r²SCAN predicts that orthorhombic AlGa2Pd5 in Pbam has a field gradient Vzz (Ga) of 3.20 ×10²¹ V/m², a field gradient's asymmetry (Ga) of 0.32, a quadrupole coupling size (Ga) of 13.2 MHz, a highest NQR line (Ga) of 6.72 MHz, a field gradient Vzz (Al) of 1.89 ×10²¹ V/m² and a field gradient's asymmetry (Al) of 0.89.
r²SCAN predicts that cubic Ni6Y12Ca in Im-3 has a calculated band gap of 0.00 eV.
r2SCAN+rVV10 predicts that monoclinic InZnTlBr4 in P2_1/m has a mean Bader charge (Tl) of 0.71 e, a mean Bader charge (Zn) of 0.99 e, a mean Bader charge (In) of 0.77 e and a mean Bader charge (Br) of -0.62 e.
r²SCAN gives orthorhombic Y2BaO4 in Cmcm a gap slope with pressure of -8.1 meV/GPa, a calculated gap slope with log volume of 0.99 eV, a calculated least direct gap slope with log volume of 0.94 eV and a hydrostatic bulk modulus of 123 GPa.
r²SCAN gives tetragonal AlMn2B2 in P4/mbm a largest spin moment within a sphere of 1.11 μB. Experimentally, AlMn2B2 (Cmmm) has an ordered moment of 0.71 μB (for Mn, 1.6 K, neutron powder diffraction).
HSE06 predicts that monoclinic MnLaO3 in C2/c has a calculated band gap of 0.00 eV. When MnLaO3 (Pnma) is measured, the band gap is 1.1 eV (approximate value).
r2SCAN+rVV10 shifted to the HSE06 gap gives orthorhombic CaLiK2Br5 in Cmc2_1 a refractive index at 589 nm (along a) of 1.74, a refractive index at 589 nm (along b) of 1.74 and a refractive index at 589 nm (along c) of 1.73.
r2SCAN+U predicts that AgCo(SeO4)2 in C2/m (remark: elastically unstable) has a density of 4.72 g/cm³.